DFT results

NiCo2VS4 (P-42m, No. 111) was studied in r2SCAN, where its V/N equals 18 Å^3/atom.
Within r2SCAN+U, Ba4FeO5 (P1, No. 1) is found to have a V/N of 21 Å^3/atom.
CsZnCrSe3 (Cmcm) was studied in r2SCAN+rVV10, where its V/N equals 26 Å^3/atom.
ZrTiTaB6 (P6mm) was studied in r2SCAN, where its V/N equals 9 Å^3/atom.
Mg2Hf3Ta2O13 (C2/m) was studied in PBE, where its V/N equals 14 Å^3/atom.
Within r2SCAN+D4, LiOH·3H2O (P21/m, No. 11) is found to have a V/N of 7 Å^3/atom.
KVO3 (C2/m, No. 12) was studied in r2SCAN+U, where its V/N equals 18 Å^3/atom. In experiments on KVO3 (Pbcm), the volume is 15.87 Å³/atom (diffraction).
Within r2SCAN, Rh3Be4 (R-3, No. 148) is found to have a V/N of 10 Å^3/atom.
RbNaFe2O4 (Ama2, No. 40) was studied in PBE, where its V/N equals 16 Å^3/atom.
FeNi6Ga (Fm-3m) was studied in PBE, where its V/N equals 11 Å^3/atom.
Within r2SCAN, BaPb3 (P63/mmc) is found to have a V/N of 34 Å^3/atom.
Within r2SCANh, Sr2HfTiO6 (R-3, No. 148) is found to have a V/N of 13 Å^3/atom.
Within r2SCAN+rVV10, Bi2CdSe4 (C2/m, No. 12) is found to have a V/N of 27 Å^3/atom.
Within r2SCAN, NaRh6Si3B (P-6m2, No. 187) is found to have a V/N of 14 Å^3/atom.
K2ReI2Cl4 (I4/mmm, No. 139) was studied in r2SCAN+rVV10, where its V/N equals 31 Å^3/atom.
Within HSE06, Ba3Ag3Bi2Sb (P-6m2, No. 187) is found to have a V/N of 33 Å^3/atom.
Within r2SCAN+rVV10, cubic perovskite AgMgF3 (Pm-3m) is found to have a V/N of 12 Å^3/atom.
La2TeI2 (R-3m, No. 166) was studied in r2SCAN, where its V/N equals 40 Å^3/atom.
Within r2SCAN+U, AcCoO3 (C2/c, No. 15) is found to have a V/N of 12 Å^3/atom.
Within HSE06, InHf2O5F (Imm2, No. 44) is found to have a V/N of 11 Å^3/atom.
YAcS3 (Cmcm) was studied in r2SCAN, where its V/N equals 26 Å^3/atom.
Within r2SCAN+U, Ti2I3Cl3 (P-62m) is found to have a V/N of 36 Å^3/atom.
Na5Ru3O10 (C2/m) was studied in r2SCAN, where its V/N equals 13 Å^3/atom.
LiCrO2 (P63mc) was studied in r2SCAN+rVV10, where its V/N equals 9 Å^3/atom. In experiments on LiCrO2 (R-3m), the volume is 8.76 Å³/atom (diffraction).
zircon-type GdCrO4 was studied in PBE, where its V/N equals 14 Å^3/atom. Experiment gives it a volume of 13.66 Å³/atom (diffraction).
Within r2SCAN+rVV10, Rb2NiCl6 (Fm-3m, No. 225) is found to have a V/N of 25 Å^3/atom.
SnBr2 (P21/m, No. 11) was studied in r2SCAN+rVV10, where its V/N equals 34 Å^3/atom.
Within r2SCAN, LaPtGe (P63/mmc, No. 194) is found to have a V/N of 23 Å^3/atom.
Within r2SCAN, Hf6PtAs2 (P-62m, No. 189) is found to have a V/N of 19 Å^3/atom.
Within r2SCAN, Y12Co7 (Im-3, No. 204) is found to have a V/N of 24 Å^3/atom.
Within HSE06, K2RuSbO6 (R-3, No. 148) is found to have a V/N of 15 Å^3/atom.
TbMnO3 (Pnma) was studied in r2SCAN, where its V/N equals 11 Å^3/atom. When it is measured, the volume is 11.49 Å³/atom (diffraction).